According to PBEsol, ordered Ga0.75Al0.25As in No. 160 has an a of 4.024 Å and a c lattice constant of 39.40 Å. At the PBEsol level, the point defect Sb_Ge in PtPdGeSi in No. 11 (site fraction 1/8) shows an a of 5.643 Å, a lattice constant b of 3.637 Å, a c lattice constant of 6.111 Å, an average nearest-neighbor distance at the 8-coordinate dopant site of 2.762 Å and a change in average atomic volume of 1.803 %. At the r2SCAN level, NaYS2 in No. 166 shows an a of 3.972 Å and a c lattice constant of 19.82 Å. In the lab, NaYS2 (R-3m) shows a = 3.96 Å (X-ray diffraction). According to PBE, Pt2CuIn in No. 123 has an a of 4.069 Å and a c lattice constant of 3.833 Å.